Task: estimate the DFT (PBE) result for GaAlO3(11-20) surface in No. 148 (4.9 Å film).
Answer: calculated band gap Eg 1.97 eV
In the lab, GaAlO3 (alloy, R-3c) shows a band gap of 6.45 eV (film, XPS energy-loss onset).

Task: estimate the PET-MAD-S 1.6 (machine-learned potential) result for ordered In0.5Sc0.5N in No. 59.
Answer: incompressibility 192 GPa

Task: estimate the PBE+D3(BJ) result for TiVTe4 in P2/m.
Answer: cell parameter a 6.334 Å, lattice parameter b 3.645 Å, unit-cell edge length c 6.340 Å, density 6.912 g cm⁻³, avg. NN distance rNN 2.708 Å and β (conventional cell) 90.22 deg

Q: What does rSCAN give for Bi substituting for Si in Y5Si3 in P63/mcm (8.33% Bi)?
A: The mean density of states in a window of roughly ±0.4 eV centred on EF is 0.581 states/eV per atom.

Q: What does DFT (PBEsol) give for In2GaAs3 in No. 156?
A: The E_form is -0.22 eV atom⁻¹.

Q: What does PET-OMAD-S (machine-learned potential) give for ScCuSi in No. 189?
A: The mean atomic volume is 15.1 Å^3/atom.

Task: estimate the rev-vdW-DF2 result for Si on the N site (Si_N) (next to 4 In, 1 Sc and 1 Y) in YScInN3 in No. 107 (1 in 15) (remark: doubtful: it includes the strain energy of another functional's geometry).
Answer: substitution energy E_sub 4.18 eV

Q: What does DFT (r2SCAN) give for Zn on the Mg site (Zn_Mg) in Mg2VBr6 in No. 162 (1 in 6)?
A: The net μ_spin per cell is 9 Bohr magnetons and the maximum local spin moment is 2.668 Bohr magnetons.

Task: estimate the r2SCAN+D3(BJ) result for As on the Se site (As_Se) in ordered GaTe0.5Se0.5 in No. 186 (1 in 8).
Answer: cell parameter a 3.934 Å, unit-cell edge length c 16.25 Å, average distance from the impurity site to the 3 nearest atoms 2.441 Å and relative change in volume per atom -1.390 %

Task: estimate the PET-OMat-S (machine-learned potential) result for B on the Si site (B_Si) (site 4 of 4) in ordered Sn0.1Si0.4Ge0.5 in No. 8 (1 in 12).
Answer: substitution energy E_sub 0.74 eV

Q: What does MACE-MPA-0+D3(BJ) (machine-learned potential) give for ordered SnSe1.25S0.75 in No. 8?
A: The mean atomic volume is 24.3 Å^3/atom.

Q: What does PW91+SOC give for a sheet of SnSeTe?
A: The mean density of states in a window of roughly ±0.4 eV centred on EF is 0.358 states/eV per atom.